Calculated properties

| compound | space group | system | method | remark | result | experiment |
|---|---|---|---|---|---|---|
| CNiRh₂Zn | P4/mmm, tetragonal | - | hybrid DFT (HSE06) | - | average DOS within approximately ±0.2 eV of the Fermi level 0.085 states/eV per atom; shear modulus (VRH average) 102.8 GPa; Young's modulus (Voigt–Reuss–Hill average) 269.2 GPa; elastic stiffness coefficient c11 433.5 GPa; elastic stiffness coefficient c12 165.8 GPa; elastic stiffness coefficient c13 137.5 GPa | - |
| LaSnZn | I4/mmm, tetragonal | - | MS-PBEl | doubtful: the average over energy may be far from the value at the Fermi level itself, and can even change the other way | average DOS within approximately ±0.2 eV of the Fermi level 0.463 states/eV per atom | - |
| pyrochlore calcium pyrotantalate | - | - | r2SCAN+D3(BJ)-ATM | - | V/N 12.8 Å³ per atom | volume 12.67 Å³/atom (diffraction) |
| ordered Sn₀.₁₂₅Ge₀.₂₅Si₀.₆₂₅ | P-42m, tetragonal | ε_[001] = +2%, uniaxial | PBEsol on HSE06 bands + SOC | - | direction-averaged hole drift mobility at 300 K 2672 cm²/Vs; hole mobility along the stress direction at 300 K 2149 cm²/Vs; average μ_h normal to the stress axis at 300 K 2934 cm²/Vs | - |